We ran DFT-PBEsol on trigonal CoHg5O6 (P3m1, No. 156) and found that its E_form is -0.27 eV per atom. When monoclinic HfTi7Si7Ge (Pm, No. 6) is calculated with MS2, the calculated energy band gap is 0.00 eV. When monoclinic Hf2SnPtS8 (P2/m, No. 10) (-1.6% [100] uniaxial strain) is calculated with PBE+D3(BJ), the orientationally averaged effective hole mass (harmonic average) is 0.675 m_0, the strain energy is 2.442 meV atom⁻¹ and the uniaxial stress σ (positive in tension) is -2.268 GPa. We ran PW91 on cubic TaNb3 (Fm-3m, No. 225) ((001) biaxial strain, ε = +1%) and found that its density of states within about 0.2 eV of the Fermi energy is 1.474 states/eV per atom and its average band velocity magnitude at EF is 5.252 10⁵ m/s. As measured, SnTe (Fm-3m) has a volume of 31.11 Å³/atom (diffraction). We ran DFT-PBEsol on rhombohedral tin telluride and found that its cell volume per atom is 31.1 Å³/atom. We ran DFT (LDA) on monoclinic Cd4Se3Te (Cm, No. 8) and found that its E_form is -0.48 eV per atom. When ScInO3 (R32) is calculated with DFT-PBE, the density is 5.480 g/cm³, the nearest-neighbor distance averaged over all atoms is 2.115 angstrom, the a-axis length is 5.457 angstrom, the lattice constant c is 14.65 angstrom and the average In-site bond length (6 nearest neighbors) is 2.221 angstrom. We ran AM05 on hexagonal La2YAlO6 (P-6m2, No. 187) (remark: doubtful: it includes the strain energy of another functional's geometry) and found that its E_form is -3.39 eV per atom. When rhombohedral KHgBr3 (R3c, No. 161) is calculated with LDA (VWN), the calculated smallest direct gap is 0.322 eV. We ran bond-order (force field) on rhombohedral CdZnTe2 (R3m, No. 160) ((0001) biaxial strain, ε = -4.5%) and found that its strain energy is 28.73 meV atom⁻¹ and its average in-plane normal stress (+ tensile, − compressive) is -3.696 GPa. We ran MACE-MPA-0+D3(BJ) (machine-learned potential) on monoclinic WMo3S4Se4 (Cm, No. 8) ([001] axis strained by +4.5%, remaining dimensions unchanged) and found that its strain energy is 17.62 meV atom⁻¹ and its uniaxial stress σ (positive in tension) is 6.354 GPa. When tetragonal AgScNb2O7 (I-4m2, No. 119) (pressure: 2.5 GPa) is calculated with DFT-PBEsol, the calculated energy band gap is 0.41 eV. When Ge5SiN8 (F-43m) (+3% biaxial strain in the (111) plane) is calculated with DFT-PBE, the calculated smallest direct gap is 1.340 eV. We ran GLLB-SC on trigonal CdHgZn2S4 (P3m1, No. 156) ((0001) biaxial strain, ε = +2%) and found that its calculated energy band gap is 1.68 eV. We ran DFT-PBE on tetragonal Li3SbTe4 (I-42m, No. 121) and found that its calculated smallest direct gap is 0.813 eV. When trigonal Sn2GeSe3 (P-3m1, No. 164) ((0001) biaxial strain, ε = -2.25%) is calculated with rev-vdW-DF2, the cell volume per atom is 26.0 Å³/atom. We ran DFT-PBEsol on tetragonal InGaN2 (P-4m2, No. 115) and found that its cell volume per atom is 13.3 Å³/atom. We ran GFN1-xTB (tight binding) on orthorhombic B4P2AsSb (Pmm2, No. 25) ([001] axis strained by +2%, remaining dimensions unchanged) and found that its calculated energy band gap is 1.20 eV. We ran MACE-MPA-0 (machine-learned potential) on cubic Mg3ZnO4 (Pm-3m, No. 221) and found that its ΔE relative to Cmmm is -2.23 meV atom⁻¹. When monoclinic Mo4S6SeTe (Pm, No. 6) ([010]–[001] shear strain: +2.25%) is calculated with GFN1-xTB (tight binding) (remark: doubtful: it relaxed to a cell whose proportions differ from the given one's by over 8%), the orientationally averaged effective hole mass (harmonic average) is 1.193 m_0, the strain energy is 0.298 meV atom⁻¹ and the shearing stress (τ) is 0.229 GPa. When orthorhombic SrIn2Se4 (Cccm, No. 66) is calculated with vdW-DF-cx, the calculated smallest direct gap is 1.712 eV. When monoclinic YLuTa2O8 (C2, No. 5) ((001) biaxial strain, ε = -1.2%) is calculated with DFT-PBE, the orientationally averaged effective hole mass (harmonic average) is 1.831 m_0, the strain energy is 2.862 meV atom⁻¹ and the average in-plane normal stress (+ tensile, − compressive) is -2.884 GPa. We ran PET-OMat-S (machine-learned potential) on cubic Ti3Ga (Fm-3m, No. 225) and found that its incompressibility is 107 GPa. When trigonal CaCd2As2 (P-3m1, No. 164) is calculated with DFT-PBE (remark: doubtful: the gap is so narrow that the bands may be inverted), the orientationally averaged effective hole mass (harmonic average) is 0.055 m_0. We ran r2SCAN+D3(BJ)-ATM on orthorhombic HfZrO4 (HZO) (Cmmm, No. 65) and found that its incompressibility is 223 GPa. We ran DFT-PBE on In10GaSn (C2) (-1.2% biaxial strain in the (001) plane) and found that its density of states within about 0.4 eV of the Fermi energy is 0.466 states/eV per atom and its average in-plane normal stress (+ tensile, − compressive) is -0.615 GPa. We ran WC on antiperovskite Ca3SnO (remark: doubtful: it includes the strain energy of another functional's geometry) and found that its E_form is -1.70 eV per atom. When Mg2PbP2 (P-4m2) is calculated with MACE-MPA-0 (machine-learned potential), the cell volume per atom is 22.1 Å³/atom. We ran rev-vdW-DF2 on rhombohedral AuInNI (R3m, No. 160) and found that its density of states within about 0.2 eV of the Fermi energy is 0.340 states/eV per atom and its average band velocity magnitude at EF is 2.622 10⁵ m/s. When orthorhombic Ga3AlP2As2 (Fmm2, No. 42) is calculated with PET-OMat-S (machine-learned potential), the E_form is -0.41 eV per atom. We ran DFT-PBE on TiWAl2Co2 (C2221) and found that its calculated energy band gap is 0.00 eV. When Ga4PAs3 (Pc) (+2% biaxial strain in the (010) plane) is calculated with PW91, the cell volume per atom is 23.9 Å³/atom.